According to r²SCANh, RbLiSnF6 [P312] has a theoretical lowest direct bandgap of 7.648 eV. At the GW (G0W0 from PBEsol) level, C<sub>14</sub>H<sub>14</sub>Cl<sub>2</sub>N<sub>2</sub>OZn [P-1, triclinic] shows a theoretical lowest direct bandgap of 3.849 eV. According to PBEsol, H2 K1 O6 Rb1 S2 [P1, triclinic] (+3% uniaxial strain along [001]) has a theoretical lowest direct bandgap of 4.873 eV. At the PBEsol level, ordered Ga<sub>1.5</sub>Al<sub>0.5</sub>O<sub>3</sub> [Cmc2<sub>1</sub>, orthorhombic] shows a theoretical lowest direct bandgap of 2.146 eV. As measured, Ga1.5Al0.5O3 (alloy, monoclinic beta, C2/m) has a band gap of 5.15 eV (film, XPS energy loss onset). At the HSE06 level, Al2Ga2S5Se [C2] (-0.75% biaxial strain in the (001) plane) shows a theoretical lowest direct bandgap of 2.318 eV, a hole eff. mass (directional harmonic avg.) of 0.608 mₑ, a strain energy of 1.489 meV atom⁻¹ and a mean in-plane stress σ<sub>∥</sub> (positive = tensile) of -1.646 GPa. According to HSE06, Hf1 O4 Sn1 [P-4m2, tetragonal] (at 12 GPa) has a theoretical lowest direct bandgap of 3.822 eV. According to HSE06, Au1 Ba2 Br1 O2 [R-3m, rhombohedral] has a theoretical lowest direct bandgap of 3.597 eV. According to r²SCAN, GaSiSbN4 [R3] has a theoretical lowest direct bandgap of 1.926 eV. At the TPSSh level, Te1 Zn1 [P6<sub>4</sub>22, hexagonal] shows a theoretical lowest direct bandgap of 1.107 eV. Measurements on Te1 Zn1 (zincblende, F-43m) find a band gap of 2.3 eV. According to B3LYP, H3 Se2 [P1, triclinic] (at 4 GPa) has a theoretical lowest direct bandgap of 3.780 eV. At the GW (G0W0 from PBEsol) level, O3-NaCoO2 [R-3m] shows a theoretical lowest direct bandgap of 1.808 eV. At the SG4 level, perovskite MgGeO3 [Pnma] shows a theoretical lowest direct bandgap of 3.135 eV. Experimentally, MgGeO3 (Pbca) has an optical gap of 5.68 eV (polycrystal, 295 K, diffuse reflectance). According to HSE12s, Cl [Pbca] (at 2 GPa) has a theoretical lowest direct bandgap of 3.918 eV and a hole eff. mass (directional harmonic avg.) of 2.521 mₑ. According to GW (G0W0 from r²SCAN), O12 Sn3 Sr1 Ti4 [Amm2, orthorhombic] (at 4 GPa) has a theoretical lowest direct bandgap of 2.592 eV. According to HSE06, Hg1 Mg2 S3 [P3m1, trigonal] has a theoretical lowest direct bandgap of 2.094 eV. According to PBEsol0, H6 Pd1 Rb2 [Fm-3m, cubic] (-0.5% biaxial strain in the (001) plane) has a theoretical lowest direct bandgap of 5.176 eV, a strain energy of 0.070 meV atom⁻¹ and a mean in-plane stress σ<sub>∥</sub> (positive = tensile) of -0.132 GPa. According to PBEsol, Ba3 O24 Sr5 Ti8 [P4/mmm, tetragonal] has a theoretical lowest direct bandgap of 1.800 eV. According to HSE06, LaBi2O4Cl [P4/mmm] (+1% biaxial strain in the (001) plane) has a theoretical lowest direct bandgap of 2.599 eV, a hole eff. mass (directional harmonic avg.) of 0.984 mₑ and a median energy of optical excitations of 7.399 eV. Experiment gives unstrained LaBi2O4Cl (P21/c) a band gap of 2.79 eV (powder, optical absorption edge). According to r²SCAN, Nb1 O10 V3 [P1, triclinic] (at 3 GPa) has a theoretical lowest direct bandgap of 1.675 eV. At the HSE06 level, As3 Br1 Cl14 [I4/m, tetragonal] shows a theoretical lowest direct bandgap of 1.752 eV. According to mBJ, Hf1 O4 Si1 [Cmmm, orthorhombic] has a theoretical lowest direct bandgap of 3.598 eV. At the GW (G0W0 from HSE06) level, Hf1 La2 Mg1 O6 [R-3, rhombohedral] shows a theoretical lowest direct bandgap of 7.048 eV. At the DD-r²SCANH level, Li7 O6 Ta1 [R3, rhombohedral] shows a theoretical lowest direct bandgap of 7.816 eV. At the r²SCAN+rVV10 level, C<sub>16</sub>H<sub>4</sub>Cl<sub>4</sub>N<sub>4</sub> [P-1, triclinic] (-0.5% biaxial strain in the (001) plane) shows a theoretical lowest direct bandgap of 1.700 eV. At the HSE06 level, thortveitite-type Sc<sub>2</sub>Ge<sub>2</sub>O<sub>7</sub> (at 12 GPa) shows a theoretical lowest direct bandgap of 6.712 eV and a median energy of optical excitations of 11.74 eV. At the M06 level, Ca2 Ge1 Si1 Sr2 [P-4m2, tetragonal] shows a theoretical lowest direct bandgap of 1.715 eV. According to HSE06, chalcostibite CuSbS<sub>2</sub> (at 1.5 GPa) has a theoretical lowest direct bandgap of 1.795 eV. As measured, CuSbS2 (Pnma) at ambient pressure has a smallest direct gap of 1.6 eV (300 K, optical absorption). At the optB88-vdW level, F2 I1 La1 [R-3m, rhombohedral] shows a theoretical lowest direct bandgap of 2.833 eV. At the r²SCAN level, Al1 Cs1 Te2 [Immm, orthorhombic] shows a theoretical lowest direct bandgap of 2.471 eV. At the HSE06 level, Hg2 S3 Se1 Zn2 [R3m, rhombohedral] (on the lattice of Cd2Zn2S3Se) shows a theoretical lowest direct bandgap of 1.213 eV. At the PBEsol+D3(BJ) level, Al2 I6 Sn1 [R3, rhombohedral] shows a theoretical lowest direct bandgap of 2.262 eV. At the HSE06 level, ordered Cd<sub>0.625</sub>Hg<sub>0.375</sub>S [P3m1, trigonal] (P3m1 order with 25% unlike pairs) shows a theoretical lowest direct bandgap of 1.064 eV and a median energy of optical excitations of 5.730 eV.